Calculations on Ti7TaN8 (Fm-3m) with r²SCAN yield a cell volume per atom of 9.6 Å^3/atom.
With r²SCAN, we obtain for Li18Be8O17 (C2) a cell volume per atom of 7.8 Å^3/atom.
With r²SCAN+rVV10, we obtain for CrSn2O4(PO4)2 (P-1) a cell volume per atom of 14.0 Å^3/atom.
Calculations on NiCo2MnNb2O9 (P-3) with r²SCAN+rVV10 yield a cell volume per atom of 10.7 Å^3/atom.
Calculations on LaMoSbO6 (P-1) with r²SCAN yield a cell volume per atom of 14.4 Å^3/atom.
Calculations on scrutinyite-type SnO2 with r²SCAN+rVV10 yield a cell volume per atom of 11.8 Å^3/atom. As measured, SnO2 (P42/mnm) has a volume of 11.97 Å³/atom (diffraction).
Calculations on Sr3Mg2As2Te2 (R-3m) with r²SCAN+rVV10 yield a cell volume per atom of 30.0 Å^3/atom.
With vdW-DF-cx, we obtain for CsLi2NdAs2 (P-3m1) a cell volume per atom of 25.8 Å^3/atom.
Calculations on Ti3In2C2 (P-3m1) with r²SCAN yield a cell volume per atom of 15.0 Å^3/atom.
With r²SCAN, we obtain for SrGe (P212121) a cell volume per atom of 28.6 Å^3/atom. Experiment gives SrGe (Cmcm) a volume of 28.46 Å³/atom (diffraction).
Calculations on SrAg15CuCd7Ge8Se32 (P1) with HSEsol yield a cell volume per atom of 25.7 Å^3/atom.
Calculations on BaPbIn2Ge8N14 (Cm) with r²SCAN yield a cell volume per atom of 13.0 Å^3/atom.
Calculations on InTa3S6 (P-62m) with r²SCAN+rVV10 yield a cell volume per atom of 21.8 Å^3/atom.
Calculations on CuSc3O6 (R-3) with r²SCAN yield a cell volume per atom of 11.3 Å^3/atom.
With r²SCAN+rVV10, we obtain for Pd2ThS4 (I41/a) a cell volume per atom of 20.0 Å^3/atom.
Calculations on Cs2Au3Sb3 (C2) with r²SCAN+rVV10 yield a cell volume per atom of 33.7 Å^3/atom.
With r²SCAN, we obtain for Mg2Zr3N5 (P63/mmc) a cell volume per atom of 11.6 Å^3/atom.
With r²SCAN+U, we obtain for MgNiGeO4 (Imma) a cell volume per atom of 10.0 Å^3/atom.
Calculations on SnWO4 (P21/c) with r²SCAN yield a cell volume per atom of 14.6 Å^3/atom. Experimentally, SnWO4 (Pnna) has a volume of 13.65 Å³/atom (diffraction).
With r²SCAN, we obtain for La2Ni3CuSb4 (P-4m2) a cell volume per atom of 20.5 Å^3/atom.
Calculations on SrRh2P4 (I4/mmm) with r²SCAN yield a cell volume per atom of 18.4 Å^3/atom.
With HSE06, we obtain for NaTiO(OH)3 (R-3) a cell volume per atom of 11.4 Å^3/atom.
With r²SCAN+rVV10, we obtain for RaSn12Te13 (P1) a cell volume per atom of 33.1 Å^3/atom.
With r²SCAN, we obtain for YNi4Zn2 (I4/mmm) a cell volume per atom of 13.5 Å^3/atom.